Formula & Symmetry & Case & Method & Result & observed \\
\hline
Cu2MnVS4 & Pm & - & DFT (r2SCAN) & net spin moment 0.00 μB/atom & - \\
Y2Ni17 & R-3m & - & DFT-PBE & bulk modulus K 160 GPa & - \\
NbRhSn & F-43m & - & hybrid DFT (HSE06) & calculated energy band gap 1.32 eV & - \\
tetragonal TlInTe2 & - & - & DFT (r2SCAN) & enthalpy of formation -0.49 eV atom⁻¹ & - \\
EuI2 & Pnma & - & r2SCAN+rVV10 & net spin moment 2.33 μB/atom & - \\
NbReSi & P-62m & - & DFT-PBE & volume per atom 15.0 Å³ per atom & - \\
BaLaCuS3 & Pnma & - & DFT (r2SCAN) & net spin moment 0.00 μB/atom & - \\
FeSnO3(OH) & Pmc21 & - & a test of r2SCAN+U's magnetic order (no splitting calculated) & average altermagnetic splitting ⟨ΔE⟩ from HSE06 0.000 eV & - \\
alpha-YSF & P4/nmm & - & hybrid DFT (HSE06) & enthalpy of formation -3.22 eV atom⁻¹ & - \\
LaIr5 & P6/mmm & - & DFT-PBE & volume per atom 18.1 Å³ per atom & volume 17.63 Å³/atom (diffraction) \\
PBr3 & Pnma & - & PBE+D3 & volume per atom 32.3 Å³ per atom & - \\
Rb2SiH6 & Fm-3m & start: HSE06 & GW (G0W0 from HSE06) & calculated energy band gap 5.07 eV & - \\
CrO & Cmcm & start: r²SCAN & DFT (r2SCAN) & r²SCAN bandgap before the G₀W₀ correction 1.21 eV & - \\
FrGdV2O7 & R3m & - & DFT (r2SCAN) & density 4.36 g/cm3; decomposition energy ΔEd (compound minus competing phases) 40 meV per atom & - \\
MnFe2O4 & Imma & - & r2SCAN+U & maximum atomic magnetic moment μ_max 4.09 Bohr magnetons; saturation magnetization 0.76 T; energy change from FM to the most stable non-FM ordering -282 meV per magnetic atom & MnFe2O4 (spinel, Fd-3m): ordered moment 4.6 μB (powder, for Mn, 4.2 K, mean over tetrahedral A site, about 81% Mn, rest Fe, neutron diffraction), saturation magnetisation 0.49 T \\
TiMnPt & Pnma & - & DFT (r2SCAN) & volume per atom 15.3 Å³ per atom & - \\
layered LiCoO2 & R-3m & - & DFT (r2SCAN) & density 5.12 g/cm3; decomposition energy ΔEd (compound minus competing phases) -53 meV per atom; energy of cohesion 4.75 eV atom⁻¹ & density 5.05 g/cm³ (layered rhombohedral) \\
Ba3BeZn2Si3 & P-62m & - & DFT (r2SCAN) & enthalpy of formation -0.39 eV atom⁻¹ & - \\
YMnNi & Imma & - & DFT (r2SCAN) & volume per atom 17.0 Å³ per atom & - \\
HfZrS6 & Pm & - & r2SCAN+D3 & volume per atom 20.6 Å³ per atom & - \\
CuInTe2 & I-42d & - & HSEsol & calculated minimum direct band gap 1.05 eV; calculated Eg (with SOC) 0.80 eV; density 6.12 g/cm3; decomposition energy ΔEd (compound minus competing phases) -66 meV per atom & band gap 0.95 eV, band gap 1.01 eV (chalcopyrite), density 6.1 g/cm³ (chalcopyrite) \\
BiSn2Se2Br3 & Cmc21 & - & DD-RSH-CAM with spin-orbit coupling & calculated energy band gap 1.53 eV & - \\
Ra2AcTaO6 & I4/m & - & r2SCANh & net spin moment 0.00 μB/atom & - \\
tetragonal YNbO4 & I41/a & - & DFT (r2SCAN) & calculated energy band gap 4.36 eV & YNbO4 (C2/c): band gap 4.1 eV \\